crystal & symmetry & system & experimental value & theory & remark & result \\
\hline
intermetallic CaYPt2 & P4/mmm & (110) slab, 12.2-Å-thick slab & - & r2SCAN & doubtful & DOS within ~0.2 eV of E_F 0.515 states/eV per atom \\
intermetallic Hf3Al2 & - & (100) thin film, film thickness ~11 Å & - & PBEsol & - & lattice parameter a 6.859 Å; lattice parameter b 7.482 Å; nearest-neighbor distance averaged over all atoms 2.748 Å; distance between the outermost atomic planes 10.18 Å \\
Ga7P2As2Sb3 & P1 & Cd_Ga (next to 4 Sb), 1-in-14 replacement & - & LDA & doubtful: it includes the strain energy of another functional's geometry & substitution energy E_sub 0.77 eV \\
intermetallic Co4NiCu2 & R-3m & (11-20) slab, 6.2-Å-thick slab & - & r2SCAN & - & magnetic moment per atom 1.12 μB per atom \\
La6PtSe5 & C2/m & (010) surface, 19.1 Å film & - & r²SCAN+SOC & doubtful: it includes the strain energy of another functional's geometry & surface energy 0.85 J/m^2 \\
Sc3AsTe2 & C2/c & neutral Te_Sc (site 2 of 2), periodic cell with 36 atoms & - & PBEsol & - & DOS within ~0.4 eV of E_F 0.475 states/eV per atom \\
Sb2TeSe2 & C2/m & - & Sb2TeSe2 (R3m): volume 28.79 Å³/atom (diffraction) & PBEsol+D3 & - & average volume per atom 27.1 Å3/atom \\
Nb3WSe8 (niobium tungsten selenide) & - & nanosheet & - & rev-vdW-DF2 & - & DOS within ~0.4 eV of E_F 0.550 states/eV per atom \\
Pt11In5 & P2/m & neutral Pt vacancy (site 6 of 7), 32-atom cell, Pt-rich & - & WC & doubtful: it includes the strain energy of another functional's geometry & formation enthalpy 1.18 eV \\
BaGa2O4 & Cc & Sn substituting for Ga (site 1 of 2), 1 in 8 & - & optB88-vdW & doubtful: it includes the strain energy of another functional's geometry & substitution energy E_sub 1.96 eV \\
MgSnGe2O6 & C2/c & (001) slab, 8.0-Å-thick slab & - & r2SCAN & - & electron affinity 3.59 eV \\
Zr10Si7 (zirconium silicide) & P-31m & As_Si (6-fold site), 1-in-21 replacement & - & BEEF-vdW & - & DOS within ~0.4 eV of E_F 0.598 states/eV per atom \\
intermetallic MnAl12 & Im-3 & Co_Mn, 1-in-4 replacement & - & optB88-vdW & doubtful: it includes the strain energy of another functional's geometry & substitution energy E_sub 0.14 eV \\
Mn2CoAl & F-43m & Ga substituting for Co, 1 in 8 & - & MS0 & doubtful: the run may have ended in a false, metastable or unconverged electronic or spin state & net spin magnetization integrated over the cell 67.97 μB; largest on-site spin moment 3.733 μB \\
Ag2Cr3TaS8 & R-3m & neutral Cr vacancy, 28-atom cell & - & PBEsol & doubtful: the moment doesn't fit the electron count, so bands are partly filled on this k-mesh & DOS within ~0.4 eV of E_F 0.422 states/eV per atom; spin polarization near the Fermi level 57.72 %; net spin magnetization integrated over the cell 12.15 μB; largest on-site spin moment 2.678 μB \\
Hf4VC5 & R-3m & - & - & MS-PBEl & - & DOS within ~0.4 eV of E_F 0.252 states/eV per atom \\
intermetallic UCuGa & P63/mmc & (11-20) slab, 4.6-Å-thick slab & - & PBEsol & - & DOS within ~0.2 eV of E_F 1.805 states/eV per atom; spin polarization near the Fermi level 44.91 %; largest on-site spin moment 2.175 μB \\
CaAg2IrF8 (calcium silver iridium fluoride) & P2/m & - & - & r²SCAN+D3(BJ)-ATM & - & DOS within ~0.4 eV of E_F 0.352 states/eV per atom; spin polarization near the Fermi level -49.95 %; largest on-site spin moment 0.431 μB \\
LaRhGe & C2/m & (010) surface, 8.8 Å film & - & TM & - & workfunction 3.60 eV \\
intermetallic Li4BaBi2 & R-3m & (11-20) slab, 12.1-Å-thick slab & - & LDA & - & valence band maximum below the vacuum level 3.56 eV \\
NbPd5Zn & P4/mmm & - & - & r2SCAN & - & lattice parameter a 3.981 Å; unit-cell parameter c 6.910 Å \\
MnFe3Ni & I4mm & - & - & PBEsol & - & magnetic moment per atom 1.67 μB per atom \\
intermetallic Ti4Pd & I4/mmm & Ta_Ti (next to 1 Pd and 13 Ti), 1-in-20 replacement & - & HSE03 & - & DOS within ~0.4 eV of E_F 0.908 states/eV per atom \\
CaTlSbCl6 & P312 & neutral Cl vacancy, 27-atom cell, from the pure elements & - & HSE06 & doubtful: it includes the strain energy of another functional's geometry & formation enthalpy 2.65 eV \\
Mn3Re3Cd2Ge4 (manganese rhenium cadmium germanide) & Cmmm & - & - & r²SCAN+rVV10 & - & average volume per atom 17.5 Å3/atom \\
CrTi2ZrN4 (chromium titanium zirconium nitride) & R3m & (11-20) slab, 4.6-Å-thick slab & - & BLYP & - & calculated electronic band gap 0.00 eV \\
NaLi2CrO4 (sodium lithium chromium oxide) & I-42m & neutral Va_Cr, periodic cell with 32 atoms & - & HSE06 & - & largest on-site spin moment 0.932 μB \\
Hf3ZrC4 & P4/mmm & neutral H interstitial, 32-atom cell & - & r²SCAN+SOC & - & DOS within ~0.4 eV of E_F 0.129 states/eV per atom \\
RuIr3S8 (ruthenium iridium sulfide) & R-3 & - & - & HSE06 & - & DOS within ~0.4 eV of E_F 0.521 states/eV per atom \\
ordered In0.375Ga0.625Te0.5Se0.5 & Pm & P_Se (site 4 of 4), 1-in-8 replacement & - & HSE06+D3(BJ) & - & calculated maximum gap around the Fermi energy 0.754 eV; calculated E_gap (HOMO-LUMO) 0.000 eV \\
PtCu4Ga & P-3m1 & - & - & r2SCAN & - & lattice parameter a 4.164 Å; unit-cell parameter c 5.064 Å; mass density 11.33 g/cm^3; nearest-neighbor distance averaged over all atoms 2.482 Å; separation of the closest pair of atoms 2.457 Å \\
La2SeF2Cl2 & R-3m & nanosheet, 2L & - & vdW-DF2 & - & reciprocal of the direction-averaged inverse hole effective mass 0.715 m_0 \\